Computed values

PBE+U predicts that TlCrSe₂O₈ [C2/m, monoclinic] has a largest atomic spin magnetic moment of 2.920 Bohr magnetons.
PBE+D3(BJ) predicts that beta-HfNCl (+0.5% biaxial strain in the (0001) plane) has an a of 3.582 Å, a lattice parameter c of 27.46 Å, a mass density of 7.443 g/cm³, a nearest-neighbor distance averaged over all atoms of 2.322 Å, a distance from chlorine to the closest atom in its first coordination shell of 2.738 Å and a maximum first-shell bond length around chlorine of 3.043 Å. Experiment gives unstrained HfNCl (beta (SmSI-type), R-3m) a = 3.58, c = 27.71 Å (hexagonal setting, powder XRD).
MACE-MPA-0 (machine-learned potential) predicts that rocksalt LiH (+3% uniaxial strain along [110], other dimensions held) (remark: without LO-TO splitting) has an ω_max(Γ) of 680 1/cm. In experiments on unstrained LiH (Fm-3m), the highest zone-centre phonon is 592 cm⁻¹ (zone-centre TO phonon).
PBE0@PBE gives LiBiO3 [R-3c] a computed bandgap of 2.15 eV. In the lab, LiBiO3 (Pccn) shows a band gap of 1.63 eV.
PBEsol gives indium gallium aluminum phosphide (InGaAlP₃) [P3m1, trigonal] a ΔH_f of -0.36 eV atom⁻¹.
PET-MAD-S 1.6 (machine-learned potential) gives Hf3Si3P8 [Imm2] a volume of 20.1 A^3/atom.
AM05 gives Ge5SiC2 [R3m] (+2% biaxial strain in the (0001) plane) a density of states within about 0.2 eV of the Fermi energy of 0.059 states/eV per atom, a strain energy of 7.605 meV/atom and a mean in-plane normal stress in the tension-positive convention of 3.578 GPa.
PBEsol predicts that Sc₂Y₃B₃N₈ [Pm, monoclinic] has a volume of 13.2 A^3/atom.
r²SCAN gives B1 AlN (-0.8% biaxial strain in the (111) plane) an a of 4.014 Å, a mass density of 4.210 g/cm³, a nearest-neighbor distance averaged over all atoms of 2.007 Å, a distance from aluminum to the closest atom in its first coordination shell of 2.007 Å, a maximum first-shell bond length around aluminum of 2.007 Å and an out-of-plane strain ε_⊥ for the (111) orientation of 0.116 %. Experiment gives unstrained AlN (2H, P63mc) a density of 3.26 g/cm³. Experiment gives unstrained AlN (Fm-3m) a = 4.045 Å (powder).
PBE gives CoPt3Si8 [Cmmm] a ΔH_f of -0.45 eV atom⁻¹.
PBE gives PbMgSSe [P-6m2] a conduction-band effective mass of 0.38 m_0.
LDA predicts that manganese tin titanium oxide (MnSnTi₂O₆) [R3, rhombohedral] (remark: doubtful: it includes the strain energy of another functional's geometry) has a ΔH_f of -2.55 eV atom⁻¹.
rev-vdW-DF2 predicts that InAl₂BN₄ [P3m1, trigonal] has a ΔH_f of -0.06 eV atom⁻¹.
PBE+U gives Mg₃B₂VO₈ [Pmc2₁, orthorhombic] a magnetization M of 0.07 Bohr magnetons per atom.
PBEsol predicts that calcium titanium molybdenum oxide (Ca₂TiMoO₆) [P4/mmm, tetragonal] has a mass density of 4.568 g/cm³, a nearest-neighbor distance averaged over all atoms of 2.068 Å, an a of 3.857 Å, a lattice parameter c of 7.818 Å and an average Ca-site bond length (12 nearest neighbors) of 2.742 Å.
LDA predicts that the Pt-Ni compound PtNi₃ [R3̄m, rhombohedral] (no spin) (remark: doubtful: it includes the strain energy of another functional's geometry) has a total energy relative to the FM-initialised calculation of 44.41 meV per Ni atom.
PBEsol gives Ga3N2As [P3m1] (-1% biaxial strain in the (0001) plane) a density of states within about 0.2 eV of the Fermi energy of 0.174 states/eV per atom, a strain energy of 2.535 meV/atom and a mean in-plane normal stress in the tension-positive convention of -2.208 GPa.
PBEsol predicts that Sr₂MnTeO₆ [I4/m, tetragonal] has a ΔH_f of -2.13 eV atom⁻¹.
MACE-MPA-0 (machine-learned potential) gives B20 NiSi [P2₁3, cubic] a polycrystalline P-wave velocity of 6.544 km/s, a polycrystalline transverse sound velocity of 3.187 km/s and a Debye temperature from elastic constants of 476.4 K. As measured, NiSi (Pnma) has a Debye temperature of 497 K (single crystal, calorimetric, T^3 term of the low-temperature specific heat).
optB88-vdW predicts that Zr2S3Se [P3m1] has a conduction-band effective mass of 0.56 m_0.
PBE gives MoIrSiGe [Pmm2, orthorhombic] a volume of 14.3 A^3/atom.
PBE predicts that γ-GeTe [Pnma] has a computed min. direct gap of 0.391 eV.
PET-OMat-S (machine-learned potential) gives Mn2CoPdNi12 [I4/mmm] a bulk elastic modulus of 182 GPa.
PBE gives cobalt silicide (CoSi) [Fm3̄m, cubic] a density of states within about 0.2 eV of the Fermi energy of 0.760 states/eV per atom, a mean Fermi speed of 4.243 10⁵ m/s and a total-energy difference E − E_P213 of 708.4 meV/atom.
LDA gives MnGeO2 [P4mm] a magnetization M of 0.93 Bohr magnetons per atom.
SevenNet-l3i5 (machine-learned potential) predicts that niobium oxide (Nb₂O₅) [Cmmm, orthorhombic] (+1.2% uniaxial strain along [100]) has a strain energy of 1.198 meV/atom and an applied uniaxial stress (σ > 0 for tension) of 2.243 GPa.
PBE predicts that rocksalt ZrP has a density of states within about 0.2 eV of the Fermi energy of 0.459 states/eV per atom, a mean Fermi speed of 7.840 10⁵ m/s, a Hill-averaged shear modulus G_H of 80.65 GPa, a Hill-averaged Young's modulus of 203.0 GPa, an elastic stiffness coefficient c11 of 346.2 GPa and an elastic stiffness coefficient c12 of 36.91 GPa.
PBE+D3(BJ) gives SnMoSe₂Te₂ [P6̄m2, hexagonal] (remark: without LO-TO splitting) an ω_max(Γ) of 339 1/cm.
HSE06@PBE gives YBiIn2O6 [P-3m1] a computed bandgap of 2.26 eV.
rVV10 gives cobalt chloride (CoCl₂) [P3̄m1, trigonal] a mass density of 3.474 g/cm³, a nearest-neighbor distance averaged over all atoms of 2.455 Å, an a of 3.564 Å, a lattice parameter c of 5.643 Å and an average Cl-site bond length (3 nearest neighbors) of 2.455 Å. Measurements on CoCl2 (hexagonal, R-3m) find a density of 3.36 g/cm³ (298 K).
HSE06@PBE predicts that Cs4HgCdTe2 [R-3m] has a computed bandgap of 2.27 eV.
GFN1-xTB (tight binding) predicts that W3MoSe8 [P-6m2] (at 8 GPa) has a conduction-band effective mass of 0.48 m_0.